With r2SCAN+rVV10, we obtain for CuHLaSi [No. 156] an average volume per atom of 16.3 Å³/atom. With r²SCAN, we obtain for La2CF [R-3m] an average volume per atom of 22.3 Å³/atom. With r²SCAN, we obtain for Bi2HfO8W [No. 5] an average volume per atom of 19.2 Å³/atom. With r2SCAN+rVV10, we obtain for CuDy3Se7Si [No. 173] an average volume per atom of 22.5 Å³/atom. Calculations on BiIrTe [P213] with r²SCAN yield an average volume per atom of 23.6 Å³/atom. With r²SCAN, we obtain for ThZrCo2Ge4 [Immm] an average volume per atom of 17.0 Å³/atom. With r2SCAN+rVV10, we obtain for Ag2Se [No. 63] an average volume per atom of 20.4 Å³/atom. As measured, Ag2Se (P212121) has a volume of 19.86 Å³/atom (290 K, diffraction). Calculations on CaH6IrNa [No. 216] with r²SCAN yield an average volume per atom of 10.3 Å³/atom. With r2SCAN+rVV10, we obtain for Sr2Ag2Te [P-3m1] an average volume per atom of 30.5 Å³/atom. Calculations on antiperovskite Mn3CuN [Pm-3m] with r²SCAN yield an average volume per atom of 12.2 Å³/atom. Calculations on BHO2 [No. 5] with r²SCAN yield an average volume per atom of 7.2 Å³/atom. In experiments on BHO2 (P21/c), the volume is 8.87 Å³/atom (diffraction). Calculations on IrScTaTc [No. 216] with r²SCAN yield an average volume per atom of 16.1 Å³/atom. With r2SCAN+rVV10, we obtain for Br2ClK [No. 12] an average volume per atom of 33.9 Å³/atom. Calculations on ordered SbOBr0.5Cl0.5 [No. 6] with r²SCAN yield an average volume per atom of 25.2 Å³/atom. With r²SCAN, we obtain for HIrLi3 [No. 187] an average volume per atom of 11.3 Å³/atom. Calculations on Pd2SiY [No. 62] with r²SCAN yield an average volume per atom of 17.5 Å³/atom. With r2SCAN+rVV10, we obtain for HgS2Ta [No. 57] an average volume per atom of 21.5 Å³/atom. With vdW-DF3-opt2, we obtain for FSr [No. 129] an average volume per atom of 26.5 Å³/atom. Calculations on BaGe2HgSe6 [No. 1] with r²SCAN yield an average volume per atom of 28.7 Å³/atom. Calculations on F6MgSi [No. 148] with r2SCAN+rVV10 yield an average volume per atom of 10.8 Å³/atom. With PBEsol, we obtain for AlSi2Sr2 [No. 139] an average volume per atom of 27.9 Å³/atom. Calculations on BeSiYb [No. 129] with BEEF-vdW yield an average volume per atom of 17.2 Å³/atom. With r²SCAN, we obtain for GaGeSr4 [No. 8] (nonmagnetic calculation) an average volume per atom of 38.8 Å³/atom. With HSE06+D3, we obtain for ClHgI [No. 119] an average volume per atom of 34.2 Å³/atom.